Simulation summary

At the r²SCAN level, tetragonal ZrTaNb2Ge2 [P4mm] shows a cell volume per atom of 17.8 Å3/atom.
According to WC, orthorhombic K2AuAs [Cmcm] (remark: doubtful: it includes the strain energy of another functional's geometry) has a ΔE_f of -0.49 eV atom⁻¹.
According to OFR2, orthorhombic YNiB2 [Amm2] (pressure: 6 GPa) has a density of states within about 0.2 eV of the Fermi energy of 0.641 states/eV per atom and a Fermi velocity averaged over the Fermi surface of 2.675 10⁵ m/s.
According to BEEF-vdW, cubic HgO2 [Pa-3] (pressure: 15 GPa) has a density of states within about 0.4 eV of the Fermi energy of 0.222 states/eV per atom.
According to r²SCAN, rhombohedral Cd5SSeTe3 [R3m] (-0.8% [0001] uniaxial strain) (remark: without LO-TO splitting) has an ω_max(Γ) of 272 1/cm.
At the PET-OMat-S (machine-learned potential) level, monoclinic Ni2MnCu [C2/c] (remark: not the ground state) shows a cell volume per atom of 11.6 Å3/atom.
According to GGA-PBEsol, tetragonal Pt4NiAu [P4/mmm] has a lattice constant a of 2.762 Å, a lattice parameter c of 11.49 Å, a density of 19.64 g/cm³ and an average distance from each atom to its closest neighbor of 2.669 Å.
At the HSE06@PBE level, orthorhombic GaAl2P3 [Imm2] shows a calculated band gap of 2.28 eV.
Measurements on unstrained SrO2 (I4/mmm) find a highest zone-centre phonon of 865 cm⁻¹ (powder, Raman). At the GGA-PBEsol level, orthorhombic SrO2 [Cmcm] (-1% [100] uniaxial strain) (remark: without LO-TO splitting) shows an ω_max(Γ) of 899 1/cm.
According to r²SCAN, tetragonal CuScSe2 [I-42d] has an electron band mass of 1.09 m_e.
At the r²SCAN level, AuCd2AlSe4 [I-42m] shows an electron band mass of 0.09 m_e.
At the r²SCAN level, triclinic Cu3AgSi2Se6 [P1] shows a cell volume per atom of 21.6 Å3/atom.
According to SOGGA, hexagonal TaZr2 [P6/mmm] has a cell volume per atom of 20.1 Å3/atom.
According to GGA-PBEsol, Ni2Ge [P63/mmc] (+1% biaxial strain in the (11-20) plane) has a lowest q = 0 optical phonon frequency ν_opt (minus sign if imaginary) of 93.98 1/cm.
According to OFR2, tetragonal HfZrSn [I4mm] has a density of states within about 0.2 eV of the Fermi energy of 0.515 states/eV per atom and a Fermi velocity averaged over the Fermi surface of 3.085 10⁵ m/s.
At the DFT-LDA level, Ba2SrRuO6 [I4/m] (remark: not the ground state) shows a density of states within about 0.2 eV of the Fermi energy of 0.599 states/eV per atom, a spin polarization near the Fermi level of 70.11 % and a maximum local spin moment of 1.050 μ_B.
According to DFT-LDA, GaBrI2 [Cm] (on the lattice of AlBrI2) (remark: without LO-TO splitting) has an ω_max(Γ) of 294 1/cm.
At the r²SCAN level, orthorhombic Lu4S3O4 [Amm2] shows a ΔE_f of -3.12 eV atom⁻¹.
According to GGA-PBEsol, tetragonal Ti2ZrNi [P4/mmm] (remark: without LO-TO splitting) has an ω_max(Γ) of 253 1/cm.
At the BLYP level, Ag2UO4 [I4/mmm] (remark: doubtful: it includes the strain energy of another functional's geometry) shows a ΔE_f of -1.90 eV atom⁻¹.
At the MACE-MPA-0 (machine-learned potential) level, trigonal Ba3OSe2 [P-3m1] shows a bulk elastic modulus of 39 GPa.
According to r²SCAN, trigonal LiCaScF6 [P3] has a lowest q = 0 optical phonon frequency ν_opt (minus sign if imaginary) of 144.1 1/cm, a mean clamped-ion dielectric constant of 2.489, a directionally averaged long-wavelength refractive index of 1.578 and a linear birefringence (e-ray index minus o-ray index) of 0.022.
At the HSE level, MnHfBr6 [R-3] (on the lattice of MnPtBr6) shows a magnetization M of 0.00 μ_B/atom.
According to GGA-PBEsol, orthorhombic GeNb3C3Sn [Amm2] has a Θ_D (elastic) of 278.5 K.
According to HSE, tetragonal TaZn6Al [P4/mmm] has a density of states within about 0.2 eV of the Fermi energy of 0.342 states/eV per atom.
According to HSE, Ti5In [P-62m] (+1% biaxial strain in the (0001) plane, other dimensions held) (remark: without LO-TO splitting) has an ω_max(Γ) of 263 1/cm.
According to r2SCAN-L, cubic MgNbCu4 [F-43m] has a ΔE_f of 0.08 eV atom⁻¹.
At the r2SCAN+D3(BJ) level, rhombohedral Al2B3N5 [R3m] ((0001) plane strained biaxially by -2.25%) shows an elastic strain energy of 17.44 meV atom⁻¹ and a mean in-plane stress σ_∥ (positive = tensile) of -17.06 GPa.
According to MACE-MPA-0 (machine-learned potential), hexagonal Mg2RuGa [P63/mmc] has a Voigt–Reuss–Hill shear modulus of 39.25 GPa, an E_Hill of 100.3 GPa, a C11 of 139.4 GPa, a C12 of 71.11 GPa, a C13 of 37.43 GPa and a C33 of 115.8 GPa.
At the GGA-PBEsol level, chalcopyrite CuAlSe2 (+1.5% [110] uniaxial strain) shows an elastic strain energy of 1.182 meV atom⁻¹ and a stress along the uniaxial loading direction (positive for tension) of 1.187 GPa.
At the r²SCAN level, In2CN2O2 [P63/mmc] shows a cell volume per atom of 12.5 Å3/atom.
According to GGA-PBEsol, SrZnInGe2 [Imm2] (remark: without LO-TO splitting) has an ω_max(Γ) of 221 1/cm.